DFT results

1. AlYbLiF6 (space group P-31c, no. 163): PBE0 volume per atom 12.2 Å³/atom
2. BeNaAs (space group P-6m2, no. 187): HSEsol volume per atom 18.8 Å³/atom; vs experiment: BeNaAs (P63/mmc): volume 18.85 Å³/atom (diffraction)
3. Ba2RbBr5 (space group I4/mcm, no. 140): r2SCAN+rVV10 volume per atom 35.0 Å³/atom
4. GaPt2I5Cl2 (space group I41, no. 80): r2SCAN+D4 volume per atom 36.6 Å³/atom
5. MgBa2O3 (space group Immm, no. 71): r2SCAN volume per atom 17.6 Å³/atom
6. vanadium(III) oxyfluoride (space group Pmn21, no. 31): r2SCAN+U volume per atom 11.0 Å³/atom
7. FLiBe (space group Fd-3m, no. 227): r2SCAN volume per atom 8.2 Å³/atom; vs experiment: Li2BeF4 (R-3): volume 10.82 Å³/atom (diffraction)
8. PdLi3 (space group Fm-3m, no. 225): r2SCAN volume per atom 14.5 Å³/atom; vs experiment: volume 14.80 Å³/atom (diffraction)
9. Mo2NaO4 (space group C2/m, no. 12): r2SCAN volume per atom 11.8 Å³/atom
10. InAuTe2 (space group Pna21, no. 33): r2SCAN+rVV10 volume per atom 32.7 Å³/atom
11. AgCuK2C4 (space group P42/mnm, no. 136): r2SCAN volume per atom 23.5 Å³/atom
12. Cs2Ta3I6Cl3 (space group R-3): rev-vdW-DF2 volume per atom 39.2 Å³/atom
13. gadolinium dicarbide (space group I4/mmm, no. 139): r2SCAN volume per atom 14.5 Å³/atom
14. Fe2OCl4 (space group P-1, no. 2): r2SCAN+U volume per atom 26.3 Å³/atom
15. Ti2LaLiO6 (space group R32, no. 155): HSE06 volume per atom 11.1 Å³/atom
16. hafnium monoboride (space group C2/m, no. 12): PBE volume per atom 13.1 Å³/atom
17. hafnium diboride (space group R-3m, no. 166): PBE volume per atom 10.9 Å³/atom; vs experiment: HfB2 (P6/mmm): volume 9.90 Å³/atom (diffraction)
18. PBr4Cl (space group P-43m): r2SCAN+rVV10 volume per atom 33.7 Å³/atom
19. Fe2K5P4 (space group C2, no. 5): r2SCAN volume per atom 28.4 Å³/atom
20. Nb2Ti3Ge3 (space group P63/mcm, no. 193): r2SCAN volume per atom 16.8 Å³/atom
21. Sn2P2S6 (space group Pc): r2SCAN+rVV10 volume per atom 23.4 Å³/atom; vs experiment: volume 22.86 Å³/atom (diffraction)
22. NiCuO2 (space group I41/amd, no. 141): r2SCAN volume per atom 9.3 Å³/atom
23. BiZrSb (space group Pnma, no. 62): r2SCAN volume per atom 25.5 Å³/atom
24. KSiB5 (space group P4mm, no. 99): r2SCAN+rVV10 volume per atom 12.4 Å³/atom
25. Sn3Pt3Hf2Lu (space group I-4m2, no. 119): PBE volume per atom 22.4 Å³/atom
26. LiF (space group Fm-3m): PBE volume per atom 8.4 Å³/atom; vs experiment: volume 8.17 Å³/atom (diffraction)
27. AgF4 (space group Im-3m, no. 229): PBE volume per atom 18.5 Å³/atom
28. SrRa2TeO6 (space group Fm-3m, no. 225): r2SCAN volume per atom 16.4 Å³/atom
29. HgCu2C4N4 (space group Pmmm, no. 47): r2SCAN+rVV10 volume per atom 10.6 Å³/atom
30. V2TiS4 (space group Pmna, no. 53): r2SCAN volume per atom 16.7 Å³/atom
31. Th2BrCl7 (space group P1, no. 1): r2SCAN+rVV10 volume per atom 27.0 Å³/atom
32. orthorhombic lead bromide: optB86b-vdW volume per atom 30.4 Å³/atom; vs experiment: volume 30.34 Å³/atom (diffraction)